Calculated properties

| Formula | Space group | System | lab value | Functional | Remark | Result |
|---|---|---|---|---|---|---|
| Co2MnLa | R-3m | - | - | PBEsol+DMFT | - | largest long-lived d-shell local moment in the paramagnetic state 3.312 Bohr magnetons; maximum equal-time d-shell moment 3.525 Bohr magnetons |
| Zn2MgSb2 | P-3m1 | - | - | r²SCAN | - | calculated Eg 0.0 eV |
| strontium zincate | R-3m | biaxially strained by +1.2% in the (0001) plane | SrZnO2 (Pnma): band gap = 3.95 eV (nanostructure, optical absorption edge) | HLE17 | - | calculated smallest valence-to-conduction band gap at the same k-point 3.632 eV |
| TiY3O | Pm-3m | constrained to the Y3ZrO lattice | - | LAK | - | N(E) within ~0.2 eV of EF 1.692 states/eV per atom |
| B20 SnRh | - | - | - | r²SCAN | - | formation energy from the elements -0.5 eV per atom |
| Mo2RhCu | Pmmm | - | - | HISS | - | N(E) within ~0.2 eV of EF 0.511 states/eV per atom; average Fermi velocity 5.523 10⁵ m/s |
| γ-selenious anhydride | - | - | - | HSE06+D3(BJ) | - | calculated Eg 5.3 eV |
| GaHg2CuSe4 | I-4 | applied [110]–[001] shear of +1.5% | - | SevenNet-0 (machine-learned potential) | without LO-TO splitting | maximum zone-center phonon frequency (no LO-TO splitting) 216 1/cm |
| Al3NiCo2 | P4/mmm | constrained to the Co2PtAl3 lattice | - | r²SCAN | without LO-TO splitting | maximum zone-center phonon frequency (no LO-TO splitting) 347 1/cm |
| Ag3Y2 | I4/mmm | - | - | GAM | - | bulk modulus 58 GPa |
| TlMgAsCl6 | P312 | - | - | rVV10+SOC | without LO-TO splitting | maximum zone-center phonon frequency (no LO-TO splitting) 288 1/cm |
| scheelite lanthanum orthoniobate | - | - | LaNbO4 (C2/c): volume = 13.85 Å³/atom (diffraction) | SevenNet-l3i5 (machine-learned potential) | - | average volume per atom 15 Å^3/atom |